Simulation summary

[r2SCAN+rVV10] Ga₆S₁₁ (#1), NSP calculation: average volume per atom = 22.2 Å^3/atom
[DFT-r2SCAN] Ca2CuTaO6 (P21/c), (112) surface: surface energy γ = 1.31 J m⁻²
[DFT-r2SCAN] La₂Fe₃Si₄ (#63): density = 5.79 g/cm3, decomposition energy ΔEd (compound minus competing phases) = 18 meV atom⁻¹, cohesive energy Ec = 5.03 eV/atom, N(EF) = 0.48 per eV per atom
[r2SCAN+U] Cu2SiO4 (I41/amd): maximum local magnetic moment = 0.73 Bohr magnetons, volume magnetization μ0M = 0.00 T, lowest energy among non-FM spin configurations, referenced to FM = -4 meV per magnetic atom
[DFT-r2SCAN] Nb₂Se (#12): average volume per atom = 18.8 Å^3/atom [experiment: volume 18.51 Å³/atom (diffraction)]
[r2SCAN+U+rVV10] CuAl2O4 (P42/mcm): average volume per atom = 11.6 Å^3/atom [experiment: CuAl2O4 (Fd-3m): volume 9.40 Å³/atom (diffraction)]
[r2SCAN+rVV10] Na₂CdGeS₄ (#7): average volume per atom = 24.8 Å^3/atom
[DFT-r2SCAN] Mo3O5(OH) (P21/c): density = 6.30 g/cm3, decomposition energy ΔEd (compound minus competing phases) = 49 meV atom⁻¹, cohesive energy Ec = 5.48 eV/atom, N(EF) = 0.20 per eV per atom
[DFT-r2SCAN] CuMoO₃ (#2): calculated minimum direct band gap = 0.25 eV
[r2SCAN+rVV10] Rb₂(NH₂)Cl (#57): density = 3.15 g/cm3, decomposition energy ΔEd (compound minus competing phases) = -1 meV atom⁻¹, cohesive energy Ec = 3.13 eV/atom
[r2SCAN+U] CuFeO₂ (#38): calculated minimum direct band gap = 0.51 eV
[DFT-r2SCAN] Pd₁₅P₂ (#148): density = 10.83 g/cm3, decomposition energy ΔEd (compound minus competing phases) = 3 meV atom⁻¹, cohesive energy Ec = 4.29 eV/atom, N(EF) = 0.35 per eV per atom
[DFT-HSE06] K₃BI₆ (#12): calculated band gap = 2.89 eV
[DFT-r2SCAN] Zn₂Co₃AlS₈ (#215), (210) surface plane, NSP calculation (remark: may be polar): surface energy γ = 1.08 J m⁻²
[r2SCAN+rVV10] TiTe₃ (#11): B0 = 36 GPa
[r2SCAN+rVV10] ZnBeTe₂ (#115): density = 5.43 g/cm3, decomposition energy ΔEd (compound minus competing phases) = 18 meV atom⁻¹, cohesive energy Ec = 3.12 eV/atom
[DFT-r2SCAN] Mn₃AlB (#221), (110) surface plane: surface energy γ = 1.94 J m⁻²
[DFT-r2SCAN] NaCa₆Ni₃O₁₂ (#155): B0 = 129 GPa
[r2SCAN+rVV10] RhInSb₂ (#64): calculated band gap = 0.00 eV
[DFT-r2SCAN] Fe₉Si (#194): average volume per atom = 11.8 Å^3/atom
[r2SCAN+rVV10] MnCuZnP₂ (#8): maximum local magnetic moment = 3.81 Bohr magnetons, volume magnetization μ0M = 0.00 T, absolute spin polarisation at the Fermi level = 0.00 %, lowest energy among non-FM spin configurations, referenced to FM = -52 meV per magnetic atom
[DFT-PBEsol] HPC-Bi₂O₃, compare: structure: PBEsol equilibrium volume = 14.92 Å^3/atom, E_f (PBEsol) = -1.215 eV/atom [experiment: Bi2O3 (P-421c): volume 16.88 Å³/atom (diffraction); Bi2O3 (P21/c): formation enthalpy -577 kJ/mol (298 K)]
[DFT-r2SCAN] Ba₃ScInN₄ (#2): maximum local magnetic moment = 0.23 Bohr magnetons, volume magnetization μ0M = 0.01 T, absolute spin polarisation at the Fermi level = 0.00 %
[r2SCAN+U] K₂Fe₂VO₅(PO₄) (#12): spin-spiral energy gain over the lowest collinear state = 0.6 meV per magnetic atom, spin-spiral rotation angle per unit length = 339 ° per nm, spin-spiral period length 2π/q = 11 Å, angular deviation δθ from collinearity for the nearest twisted spin pair in the magnetic spiral = 83 deg
[DFT-r2SCAN] Cr₈GaGe₃C₄ (#194) (remark: the magnetic order is undecided): net spin moment = 0.00 μB per atom
[DFT-HSE06] MgWN₂ (#11): calculated band gap = 0.00 eV
[r2SCAN+rVV10] Bi₂Cd₂Mn₃In₂Ga₂Te₈ (#25): spin-spiral energy gain over the lowest collinear state = 3.8 meV per magnetic atom, spin-spiral rotation angle per unit length = 227 ° per nm, spin-spiral period length 2π/q = 16 Å, angular deviation δθ from collinearity for the nearest twisted spin pair in the magnetic spiral = 79 deg
[a learned potential, on a structure that the potential relaxed and DFT didn't] La₂HfO₄ (#55): MLIP-relaxed volume (no DFT relaxation) = 14.76 Å^3/atom, MLIP formation energy (MLIP-relaxed structure, no DFT relaxation) = -3.423 eV/atom, energy relative to competing phases from a machine-learning potential, on a geometry optimized with the potential but not with DFT = 136 meV atom⁻¹
[r2SCAN+U] SnV₂O₅ (#63): ΔEf = -2.27 eV/atom
[r2SCAN+U fit to orders] BiMnO₃ (#14): magnon bandwidth from energy mapping = 186 meV, paramagnetic Curie temperature θp by total-energy mapping of magnetic orders = 578 K, TC^MFA (total-energy mapping) = 642 K, spin stiffness D (fit to magnetic orderings) = 201 meV Å² [experiment: BiMnO3 (monoclinic distorted perovskite): Curie-Weiss temperature 130 K (magnetic susceptibility)]
[r2SCAN+rVV10] Ag3Sn5Bi2 (Pm): average volume per atom = 29.6 Å^3/atom
[DFT-r2SCAN] NiRhAs (#129): shear modulus G = 72 GPa, tensile modulus = 193 GPa